Computed values

YInO₃ in Pnma was studied in PBEsol, where its static k value equals 37.4. Experiment gives YInO3 (P63cm) a static permittivity of 10 (295 K, impedance spectroscopy).